First-principles data

crystal  symmetry  system  method  remark  result  experiment
Cd3MnS2Se2  R-3m  -  MACE-MPA-0 (machine-learned potential)  without LO-TO splitting  highest Γ-point phonon frequency 236 1/cm  -
C16H8N2  P-1  at p = 2 GPa  HSE06+D3(BJ)  -  theoretical smallest direct gap 1.978 eV  -
V2Fe2Co3  R3m  lattice parameters set to Mn2Fe2Co3 values  PBEsol  -  total magnetic moment per atom 0.92 μ_B/atom  -
TaMo2B2  P4/mbm  -  PBEsol+DMFT  -  maximum long-time d-shell magnetic moment in the paramagnetic phase 0.000 Bohr magnetons; max. instantaneous d moment 1.707 Bohr magnetons; quasiparticle mass renormalisation 1.054  -
C6H14N8NiO2  P21/c  at p = 8 GPa  rev-vdW-DF2  doubtful  electron effective mass m* 4.10 m_0  -
Ta11Cr  Cmmm  -0.8% biaxial strain in the (100) plane  r2SCAN  -  theoretical VBM–CBM gap 0.00 eV  -
VPtS2Se2  Pm  -  HSE06+D3(BJ)  -  largest local spin magnetic moment μ_spin 1.608 Bohr magnetons  -
CrAu2  Pnma  at 6 GPa  r2SCAN  -  total magnetic moment per atom 0.00 μ_B/atom  -
Sr2Au2InGa5  C2  -  GAM  -  cell volume per atom 23.6 A^3/atom  -
A15 Ta3Sn  -  -  PBEsol  -  compression modulus 193 GPa  -
CdPtF6  P-31c  -  HSE06  doubtful  hole effective mass (harmonic mean over directions) 5.962 m_0  -
Cd5HgSSe5  R3  -  HSE06  -  enthalpy of formation -0.67 eV/atom  -
Pb2H6Zn  P21/c  -  optB88-vdW  -  frequency of the lowest Γ-point optical mode (negative values denote imaginary frequencies) -67.33 1/cm  -
PdHgIn4  Imma  -  BEEF-vdW  -  mean density of states in a window of roughly ±0.4 eV centred on E_F 0.363 states/eV per atom  -
SnSi2  I4/mmm  -  PBEsol  -  cell volume per atom 18.9 A^3/atom  -
NaTlAu2I4  I222  -  HSE06  -  theoretical smallest direct gap 3.440 eV  -
Co2PdSiO4  Fmm2  biaxially strained by +1.5% in the (001) plane  PBEsol  -  total magnetic moment per atom 0.75 μ_B/atom  -
CrSn2O6  P42/mnm  -  LAK  -  largest local spin magnetic moment μ_spin 2.152 Bohr magnetons; median energy of optical transitions 4.980 eV  -
Mg2Ge  Pnma  +1.6% (001) biaxial strain, out-of-plane dimension fixed  r2SCAN  -  theoretical VBM–CBM gap 0.00 eV  unstrained Mg2Ge (antifluorite, Fm-3m): band gap = 0.54 eV (298 K, indirect)
CB4Cl6O  R3m  -  BEEF-vdW  doubtful: the result may have an error that comes from the set-up or the analysis  electron effective mass m* 2.97 m_0  -
CO2  Fm-3m  at p = 6 GPa  r2SCAN+rVV10  -  cell volume per atom 7.1 A^3/atom  CO2 (Pa-3) at ambient pressure: volume = 14.82 Å³/atom (150 K, diffraction)
W2B  I4/mcm  applied [001]–[100] shear of +3.6%  SG4  -  mean density of states in a window of roughly ±0.2 eV centred on E_F 0.562 states/eV per atom  -
La2SiO2  I4/mmm  -  MACE-MPA-0 (machine-learned potential)  -  frequency of the lowest Γ-point optical mode (negative values denote imaginary frequencies) 27.07 1/cm  -
Cs2ScBr5  P4/mmm  -  r2SCAN  -  enthalpy of formation -2.17 eV/atom  -
Nb4ZrB6  Cmmm  -  PET-OMat-S (machine-learned potential)  -  compression modulus 252 GPa  -
Ag2PbSiO4  I-4  -  MACE-MPA-0 (machine-learned potential)  without LO-TO splitting  highest Γ-point phonon frequency 777 1/cm  -
XeF2  I4/mmm  -1.5% uniaxial strain parallel to [001]  r2SCAN+rVV10  -  electron effective mass m* 1.37 m_0  -
CrTiSiC3  P3m1  lattice parameters set to WTiSiC3 values  PBEsol  -  mean density of states in a window of roughly ±0.2 eV centred on E_F 0.410 states/eV per atom; spin polarisation in the vicinity of the Fermi level 11.64 %; arithmetic mean of the Voigt and Reuss shear moduli 42.35 GPa; E_Hill 115.7 GPa; C11 286.0 GPa; C12 98.08 GPa  -
Y2ScInN4  C2  -  PBEsol  -  hole effective mass (harmonic mean over directions) 0.356 m_0; energy relative to the ordered Pmmm structure -15.60 meV per atom  -
ScNi4In  F-43m  -  PBEsol  -  mean density of states in a window of roughly ±0.2 eV centred on E_F 0.734 states/eV per atom  -
C31H16Br2N9  P-1  -  r2SCAN+D3(BJ)  -  frequency of the lowest Γ-point optical mode (negative values denote imaginary frequencies) 20.89 1/cm  -
K3NaCl8F4  I4/mmm  -  PBEsol  -  electron effective mass m* 0.50 m_0  -